Simulation summary

r2SCAN+rVV10 gives Ga2 Se1 Si1 (I-42d, tetragonal) a theoretical band gap of 1.38 eV.
hybrid DFT (HSE06) predicts that YInO3 (P63cm) has a theoretical band gap of 3.57 eV. Experiment gives it a band gap of 3.8 eV (powder, diffuse reflectance edge).
hybrid DFT (HSE06) gives O9 Sb2 Si3 (P63/m, hexagonal) a theoretical band gap of 5.49 eV.
DFT (r2SCAN) predicts that Mg1 Rh1 Sb1 (F-43m, cubic) has a theoretical band gap of 0.00 eV.
GW (G0W0@r2SCAN) predicts that Hg2Cd2ZnTe5 (C2) (start: r²SCAN) has a theoretical band gap of 1.08 eV.
hybrid DFT (HSE06) gives Hf1 O3 Ra1 (Pm-3m, cubic) a theoretical band gap of 5.21 eV.
hybrid DFT (HSE06) predicts that Co1 O6 Y3 (Cmc21, orthorhombic) has a theoretical band gap of 3.32 eV.
hybrid DFT (HSE06) predicts that Mg1 Se3 Zn2 (Cmc21, orthorhombic) has a theoretical band gap of 2.82 eV.
DFT (r2SCAN) predicts that Al1 In1 O3 (P63/mmc, hexagonal) has a theoretical band gap of 3.04 eV.
DFT (r2SCAN) predicts that Mo1 Si2 Th1 (Cmcm, orthorhombic) has a theoretical band gap of 0.00 eV.
hybrid DFT (HSE06) predicts that rubidium hexafluorohafnate (P-3m1, trigonal) has a theoretical band gap of 9.54 eV.
hybrid DFT (HSE06) gives H2 Mg2 O3 (P-3m1, trigonal) a theoretical band gap of 5.82 eV.
DFT (r2SCAN) predicts that Sb1 Sc3 Te3 (Pm-3m, cubic) has a theoretical band gap of 0.00 eV.
hybrid DFT (HSE06) gives C40 CrSi2 (P6222) a theoretical band gap of 1.38 eV. In the lab, it shows a band gap of 0.4 eV (hexagonal C40, quoted from earlier experiments).
hybrid DFT (HSE06) predicts that Ag2 Mg1 Se4 Sn1 (P-42m, tetragonal) has a theoretical band gap of 0.92 eV.
DFT (r2SCAN) gives Mn3 Ru1 Ta2 (P63/mmc, hexagonal) a theoretical band gap of 0.00 eV.
hybrid DFT (HSE06) gives CaVSiO5 (P21/c) a theoretical band gap of 2.89 eV.
hybrid DFT (HSE06) gives Cl1 F8 O1 Sb1 (Pna21, orthorhombic) a theoretical band gap of 5.98 eV.
hybrid DFT (HSE06) predicts that Li6MoN4 (P42/nmc) has a theoretical band gap of 3.86 eV.
hybrid DFT (HSE06) gives glaserite-type thallium molybdate (P-3m1, trigonal) a theoretical band gap of 4.07 eV.
hybrid DFT (HSE06) predicts that As1 Te1 Y1 (Pnma, orthorhombic) has a theoretical band gap of 0.57 eV.
DFT (r2SCAN) predicts that Cd1 P1 Sb1 (I212121, orthorhombic) has a theoretical band gap of 0.24 eV.
hybrid DFT (HSE06) gives Ag1 Br4 I1 (C2/c, monoclinic) a theoretical band gap of 2.86 eV.
r2SCAN+rVV10 gives HgCd3Se4 (P-43m) a theoretical band gap of 0.54 eV.